DFT results

We ran SevenNet-l3i5 (machine-learned potential) on monoclinic SnGe2Si3N8 (C2) ((001) biaxial strain, ε = -1%) and found that its average volume per atom is 11 A^3/atom.

Measurements on unstrained Cu3PSe4 (Pmn21) find a volume of 20.45 Å³/atom (diffraction). When Cu3PSe4 (Pmn21) (+0.5% biaxial strain in the (100) plane) is calculated with DFT (r2SCAN), the average volume per atom is 21 A^3/atom.

We ran PET-OMAD-S (machine-learned potential) on tetragonal CdZn4Se5 (I-4m2) ((100) biaxial strain, ε = -2%) and found that its average volume per atom is 23 A^3/atom.

When cubic Mg3ZnSe4 (P-43m) is calculated with PET-OMat-S (machine-learned potential), the average volume per atom is 26 A^3/atom.